ZnWO4 (space group P2/c) by rev-vdW-DF2 (remark: without LO-TO splitting) → top optical phonon 874 cm⁻¹ [experiment: highest zone-centre phonon 906.9 cm⁻¹ (Raman scattering)]